compound & symmetry & system & method & theoretical bandgap energy [eV] & experiment \\
\hline
AsTeSe$_{2}$ & #1 & - & HSE06 hybrid DFT & 1.69 & - \\
ZrPtGe & Pnma & no spin & HSE06 hybrid DFT & 0.00 & - \\
ZnInSbTe & #160 & - & r2SCAN+rVV10 & 0.67 & - \\
TlGe$_{3}$SbTe$_{5}$ & #160 & - & r2SCAN+rVV10 & 0.44 & - \\
BiInS3 & P21/m & - & GW (G₀W₀@HSE06) & 1.94 & BiInS3 (Pnma): band gap = 1.3 eV (film, 500 nm, optical absorption) \\
SrPd$_{5}$ & #191 & - & r2SCAN+rVV10 & 0.00 & - \\
Sc$_{4}$Zr$_{3}$O$_{12}$ & #2 & - & HSE06 hybrid DFT & 5.82 & - \\
Ba3Mn2O8 & R-3m & - & r2SCAN+U & 2.13 & - \\
Zn$_{2}$Sn$_{2}$SbP$_{3}$ & #5 & - & r2SCAN+rVV10 & 0.68 & - \\
full-Heusler Ni$_{2}$MnGe & - & - & r2SCAN meta-GGA & 0.00 & - \\
Cu$_{2}$GeTeSe$_{2}$ & #44 & - & HSE06 hybrid DFT & 0.46 & - \\
ScGeTe$_{4}$ & #12 & - & r2SCAN0 & 0.98 & - \\
antifluorite Mg$_{2}$Ge & #225 & - & r2SCAN meta-GGA & 0.44 & band gap = 0.57 eV (0 K, indirect) \\
Ruddlesden–Popper Sr$_{3}$V$_{2}$O$_{7}$ & - & - & HSE06 hybrid DFT & 1.93 & - \\
Sr$_{2}$YTaO$_{6}$ & #87 & - & G0W0 with spin-orbit coupling & 6.00 & Sr2YTaO6 (P21/c): optical gap = 4.7 eV (at room temperature, from the onset of optical absorption) \\
CoC$_{4}$H$_{2}$O$_{4}$·3H$_{2}$O & #2 & - & HSE06 hybrid DFT & 3.48 & - \\